| Formula | Space group | System | Functional | Remark | Result | experimental value |
|---|---|---|---|---|---|---|
| Be3Cd2STe4 | Cm | - | DFT (PBEsol) | - | hole effective mass mh* harmonically averaged over directions 0.361 m_e; Hill-averaged shear modulus GH 26.40 GPa; aggregate Young's modulus Y (VRH) 68.02 GPa; max. Γ phonon freq. (computed cell) 521.3 cm^-1; ΔH_mix relative to Be5STe4 (Imm2) and Cd5STe4 (Imm2) 52.68 meV/atom; Poisson's ratio νH in the Hill approximation 0.288 | - |
| K2PbHfTe4 | P2/m | - | DFT (PBEsol) | doubtful: the gap is so narrow that the bands may be inverted | hole effective mass mh* harmonically averaged over directions 0.331 m_e | - |
| TeAsBr | P63mc | - | TASK | - | hole effective mass mh* harmonically averaged over directions 0.736 m_e | - |
| Cu2Ge3O8 | C2/m | - | PBEsol+U | not the ground state; doubtful | hole effective mass mh* harmonically averaged over directions 1.627 m_e | - |
| Cd2Si2P3Sb | C2 | - | TASK | - | hole effective mass mh* harmonically averaged over directions 0.241 m_e | - |
| Rb5NaSOTe | P4mm | - | TM | - | hole effective mass mh* harmonically averaged over directions 1.964 m_e; ΔH_mix relative to Rb5NaO2Te (P4/mmm) and Rb5NaS2Te (P4/mmm) 6.972 meV/atom | - |
| KMg2BO3Cl2 | R32 | - | DFT (PBEsol) | - | hole effective mass mh* harmonically averaged over directions 3.831 m_e; Hill-averaged shear modulus GH 13.90 GPa; aggregate Young's modulus Y (VRH) 36.14 GPa; C11 87.10 GPa; C12 31.75 GPa; C13 15.79 GPa | - |
| Rb3ScCl6 | R-3 | - | r2SCAN meta-GGA | doubtful | hole effective mass mh* harmonically averaged over directions 4.605 m_e | - |
| BiSbSiO5 | Cm | - | HLE17 | doubtful | hole effective mass mh* harmonically averaged over directions 1.853 m_e | - |
| MgAg2SnSe3Te | Cm | - | r²SCAN+SOC | - | hole effective mass mh* harmonically averaged over directions 0.179 m_e | - |
| In6AsP3Sb2 | P1 | - | r2SCAN meta-GGA | doubtful: the gap is so narrow that the bands may be inverted | hole effective mass mh* harmonically averaged over directions 0.056 m_e | - |
| RbSbTe2 | R-3m | - | DFT (PBEsol) | doubtful | hole effective mass mh* harmonically averaged over directions 0.864 m_e | - |
| In5GaAs2P4 | C2 | - | GAM | - | hole effective mass mh* harmonically averaged over directions 0.110 m_e | - |
| ZnP2 | Pna21 | - | DFT-LDA | - | hole effective mass mh* harmonically averaged over directions 0.374 m_e; Hill-averaged shear modulus GH 47.82 GPa; aggregate Young's modulus Y (VRH) 120.4 GPa; Poisson's ratio νH in the Hill approximation 0.259; longitudinal acoustic velocity (polycrystalline average) 6.281 km s⁻¹ | ZnP2 (P21/c): hole mass 4.27 m_e (along a, exciton reflectivity and transmission spectra); ZnP2 (P41212): shear modulus 39.3 GPa (single crystal, ultrasonic velocities) |
| K4CdAs2 | R-3m | under 4 GPa | DFT (PBEsol) | doubtful | hole effective mass mh* harmonically averaged over directions 1.950 m_e | - |
| LiGaSeS | I212121 | - | r2SCAN meta-GGA | - | hole effective mass mh* harmonically averaged over directions 0.576 m_e; max. Γ phonon freq. (computed cell) 360.7 cm^-1; ΔH_mix relative to LiGaS2 (I-42d) and LiGaSe2 (I-42d) 5.065 meV/atom | - |
| LiSr2AgSb2 | P-6m2 | - | r2SCAN meta-GGA | - | hole effective mass mh* harmonically averaged over directions 0.124 m_e | - |
| Rb2PdF3Cl | Amm2 | - | WC | doubtful | hole effective mass mh* harmonically averaged over directions 2.231 m_e | - |
| Cs2PdPt2Se4 | Fmmm | - | r2SCAN meta-GGA | - | hole effective mass mh* harmonically averaged over directions 1.009 m_e; max. Γ phonon freq. (computed cell) 236.4 cm^-1; ΔH_mix relative to Cs2Pt3Se4 (Fmmm) and Cs2Pd3Se4 (Fmmm) -4.3 meV/atom | - |
| BeZnS2 | P-4m2 | - | DFT-LDA | - | hole effective mass mh* harmonically averaged over directions 0.424 m_e | - |
| Pb3Sn2S3Se2 | R3m | - | r2SCAN meta-GGA | doubtful: the gap is so narrow that the bands may be inverted | hole effective mass mh* harmonically averaged over directions 0.084 m_e | - |
| Sr2CdC3N6 | C2/m | - | DFT-LDA | - | hole effective mass mh* harmonically averaged over directions 1.123 m_e; ΔH_mix relative to CdCN2 (R-3m) and SrCN2 (R-3m) 9.247 meV/atom | - |
| ordered Ga0.25Al0.625In0.125N | Pm | - | r2SCAN meta-GGA | - | hole effective mass mh* harmonically averaged over directions 0.740 m_e; max. Γ phonon freq. (computed cell) 758.5 cm^-1; ΔH_mix relative to GaAl3N4 (Pmn21) and GaIn3N4 (Pmn21) 24.69 meV/atom | - |
| Zn3AsBr2Cl | Pm | - | r2SCAN meta-GGA | - | hole effective mass mh* harmonically averaged over directions 0.332 m_e; max. Γ phonon freq. (computed cell) 298.8 cm^-1; ΔH_mix relative to Zn3AsCl3 (Pm) and Zn3AsBr3 (Pm) -3.116 meV/atom | - |
| LiAgGa2Se4 | I-42m | - | r2SCAN meta-GGA | doubtful | hole effective mass mh* harmonically averaged over directions 0.445 m_e | - |
| SrSnCl6 | Fm-3m | - | DFT (PBEsol) | doubtful | hole effective mass mh* harmonically averaged over directions 2.166 m_e | - |
| Zr2SnPtS8 | P3m1 | - | TM | - | hole effective mass mh* harmonically averaged over directions 1.996 m_e | - |
| SrHgF4 | P4/mmm | - | AK13 | doubtful | hole effective mass mh* harmonically averaged over directions 2.586 m_e | - |
| Cs2Ag2TiTe4 | C222 | - | DFT (PBEsol) | - | hole effective mass mh* harmonically averaged over directions 0.658 m_e; Hill-averaged shear modulus GH 12.16 GPa; aggregate Young's modulus Y (VRH) 30.82 GPa; Poisson's ratio νH in the Hill approximation 0.267; longitudinal acoustic velocity (polycrystalline average) 2.613 km s⁻¹ | - |
| ordered Cs2Mo0.5W0.5O2S2 | C2 | - | mTASK | doubtful | hole effective mass mh* harmonically averaged over directions 3.200 m_e | - |
| ordered Ac2NOBr0.5Cl0.5 | Cm | - | DFT-LDA | - | hole effective mass mh* harmonically averaged over directions 3.071 m_e | - |
| Sr3ZnN2O | P4/mmm | - | vdW-DF3-opt1 | - | hole effective mass mh* harmonically averaged over directions 0.643 m_e | - |